First-principles data

When HfZr3Si4 (space group Pmmm, No. 47) (keeping the HfTi3Si4 lattice) is calculated with PBEsol, the electronic density of states near the Fermi level (within about 0.2 eV) is 0.385 states/eV per atom.
When HfReSe4 (space group P2/m, No. 10) (4 GPa) is calculated with LAK, the electronic density of states near the Fermi level (within about 0.2 eV) is 0.431 states/eV per atom.
We ran LDA on Co6TaGeSi (space group P-6, No. 174) (spin-restricted) and found that its electronic density of states near the Fermi level (within about 0.2 eV) is 1.235 states/eV per atom.
We ran r²SCAN on CaBe2Ge2-type LaIr2Si2 (uniaxially strained by +2% along [001]) (remark: doubtful) and found that its electronic density of states near the Fermi level (within about 0.2 eV) is 0.578 states/eV per atom.
When V2SeTe (space group C2/m, No. 12) is calculated with LAK, the electronic density of states near the Fermi level (within about 0.2 eV) is 0.304 states/eV per atom, the spin polarization near the Fermi level is 25.49 % and the maximum site-projected spin moment is 2.406 μ_B.
We ran PBE+D3(BJ) on CoS (cobalt monosulfide) (space group P4/nmm, No. 129) and found that its electronic density of states near the Fermi level (within about 0.2 eV) is 0.818 states/eV per atom, its mean Fermi speed is 3.054 10⁵ m/s, its spin polarization near the Fermi level is 34.15 %, its maximum site-projected spin moment is 0.364 μ_B, its Drude ħω_p (rms average over x, y and z) is 4.104 eV and its Drude ħω_p (ab-plane component) is 4.889 eV.
When HfTiSi2 (space group Pmc2_1, No. 26) is calculated with PBE, the electronic density of states near the Fermi level (within about 0.2 eV) is 0.267 states/eV per atom.
When PdCo5 (space group P-6m2, No. 187) ((11-20)-plane biaxial strain: +1.2%) is calculated with LDA, the electronic density of states near the Fermi level (within about 0.2 eV) is 0.976 states/eV per atom, the spin polarization near the Fermi level is -63.99 % and the maximum site-projected spin moment is 1.709 μ_B.
We ran LDA on Co7Ni (space group Pmm2, No. 25) (under biaxial strain of +1.5% in the (001) plane, other dimensions fixed) and found that its electronic density of states near the Fermi level (within about 0.2 eV) is 0.889 states/eV per atom, its spin polarization near the Fermi level is -66.56 % and its maximum site-projected spin moment is 1.695 μ_B.
We ran PBE on rutile niobium(IV) oxide and found that its electronic density of states near the Fermi level (within about 0.2 eV) is 0.511 states/eV per atom, its Voigt–Reuss–Hill shear modulus is 98.44 GPa, its polycrystalline Young's modulus (Hill) is 259.1 GPa, its stiffness matrix element C11 is 320.5 GPa, its stiffness matrix element C12 is 230.6 GPa and its stiffness matrix element C13 is 169.6 GPa. As measured, NbO2 (tetragonal, I41/a) has a shear modulus of 97.19 GPa (296 K, Hill average from single-crystal constants, ultrasonic pulse).
We ran LDA on a two-dimensional crystal of Ce2TeI2 (keeping the La2TeI2 lattice) and found that its electronic density of states near the Fermi level (within about 0.2 eV) is 3.233 states/eV per atom, its spin polarization near the Fermi level is 82.05 % and its maximum site-projected spin moment is 0.936 μ_B.
When Fe3CoB4 (space group Imm2, No. 44) (uniaxially strained by +1% along [100]) is calculated with PBEsol, the electronic density of states near the Fermi level (within about 0.2 eV) is 0.586 states/eV per atom, the spin polarization near the Fermi level is -55.79 % and the maximum site-projected spin moment is 1.612 μ_B.
When MoReS4 (space group R3m) is calculated with r2SCAN+rVV10, the electronic density of states near the Fermi level (within about 0.2 eV) is 0.616 states/eV per atom.
When TaCrP8 (space group C2, No. 5) ((001)-plane biaxial strain: -2%) is calculated with PBEsol, the electronic density of states near the Fermi level (within about 0.2 eV) is 0.245 states/eV per atom, the strain energy Es is 15.77 meV/atom and the mean in-plane stress (negative in compression) is -8.210 GPa.
When BaMn2SnO6 (space group P4/mmm, No. 123) (3 GPa) is calculated with PBEsol, the electronic density of states near the Fermi level (within about 0.2 eV) is 0.243 states/eV per atom, the spin polarization near the Fermi level is 72.73 % and the maximum site-projected spin moment is 2.852 μ_B.
We ran optB88-vdW on NaCl-type yttrium monosulphide and found that its electronic density of states near the Fermi level (within about 0.2 eV) is 0.443 states/eV per atom, its mean Fermi speed is 9.067 10⁵ m/s, its Voigt–Reuss–Hill shear modulus is 45.87 GPa, its polycrystalline Young's modulus (Hill) is 119.3 GPa, its stiffness matrix element C11 is 250.8 GPa and its stiffness matrix element C12 is 24.57 GPa. In experiments on YS (Fm-3m), the shear modulus is 48.88 GPa (single crystal, isotropic average of ultrasonic single-crystal elastic constants), the Young's modulus is 125.5 GPa (single crystal, isotropic average of ultrasonic single-crystal elastic constants), the C11 is 250 GPa and the C12 is 20 GPa.
We ran r²SCAN on MoCo2B4 (space group Immm, No. 71) (uniaxially strained by -3% along [001]) and found that its electronic density of states near the Fermi level (within about 0.2 eV) is 0.248 states/eV per atom, its strain energy Es is 13.95 meV/atom and its stress along the uniaxial loading direction (positive for tension) is -18.68 GPa.
We ran PBE on CdSnSSe (space group P4/mmm, No. 123) (2 GPa) and found that its electronic density of states near the Fermi level (within about 0.2 eV) is 0.183 states/eV per atom and its mean Fermi speed is 7.375 10⁵ m/s.
We ran PBE on Ta2CN (space group P4/nmm, No. 129) ((100)-plane biaxial strain: +2%) and found that its electronic density of states near the Fermi level (within about 0.2 eV) is 0.380 states/eV per atom, its strain energy Es is 14.56 meV/atom and its mean in-plane stress (negative in compression) is 10.51 GPa.
We ran PBEsol on YSn2Pb (space group P4/mmm) and found that its electronic density of states near the Fermi level (within about 0.2 eV) is 0.524 states/eV per atom.
We ran PBE on ScVInC (space group P-6m2, No. 187) and found that its electronic density of states near the Fermi level (within about 0.2 eV) is 0.491 states/eV per atom.
When B20 manganese silicide is calculated with r2SCAN+rVV10, the electronic density of states near the Fermi level (within about 0.2 eV) is 0.408 states/eV per atom, the spin polarization near the Fermi level is -1.38 % and the maximum site-projected spin moment is 2.139 μ_B. As measured, it has an ordered moment of 0.4 μB (cubic B20, for Mn, helimagnetic ordered state).
When IrAl2 (space group P4/mmm, No. 123) is calculated with LDA, the electronic density of states near the Fermi level (within about 0.2 eV) is 0.312 states/eV per atom and the mean Fermi speed is 8.686 10⁵ m/s.
When TaMo (space group Cmmm, No. 65) is calculated with PBEsol, the electronic density of states near the Fermi level (within about 0.2 eV) is 0.723 states/eV per atom and the mean Fermi speed is 6.488 10⁵ m/s.
When MgYGa (space group P-62m, No. 189) is calculated with PBEsol (remark: doubtful), the electronic density of states near the Fermi level (within about 0.2 eV) is 0.202 states/eV per atom.
When LuAuGe (space group P63mc) (+1.5% uniaxial strain along [11-20]) is calculated with MS2 (remark: doubtful), the electronic density of states near the Fermi level (within about 0.2 eV) is 0.143 states/eV per atom.
When InAlNSb (space group P3m1, No. 156) (uniaxially strained by +1% along [0001]) is calculated with r2SCAN+SOC, the electronic density of states near the Fermi level (within about 0.2 eV) is 0.173 states/eV per atom, the strain energy Es is 1.012 meV/atom and the stress along the uniaxial loading direction (positive for tension) is 1.323 GPa.
When D023 HfAl3 (space group I4/mmm) is calculated with optB88-vdW, the electronic density of states near the Fermi level (within about 0.2 eV) is 0.283 states/eV per atom.
We ran rSCAN on TaVW2 (space group Pmmm, No. 47) and found that its electronic density of states near the Fermi level (within about 0.2 eV) is 0.901 states/eV per atom and its mean Fermi speed is 4.981 10⁵ m/s.
When Zr2NTe (space group Pmm2, No. 25) ((100)-plane biaxial strain: -1.5%) is calculated with PBE, the electronic density of states near the Fermi level (within about 0.2 eV) is 0.565 states/eV per atom, the strain energy Es is 7.488 meV/atom and the mean in-plane stress (negative in compression) is -4.339 GPa.
We ran r²SCAN on Ti3CoPd2Ge3 (space group Amm2, No. 38) (uniaxially strained by -2% along [001]) and found that its electronic density of states near the Fermi level (within about 0.2 eV) is 0.703 states/eV per atom, its strain energy Es is 3.127 meV/atom and its stress along the uniaxial loading direction (positive for tension) is -3.392 GPa.
We ran rSCAN on Pt3Zn3As2 (space group Pmm2, No. 25) and found that its electronic density of states near the Fermi level (within about 0.2 eV) is 0.406 states/eV per atom.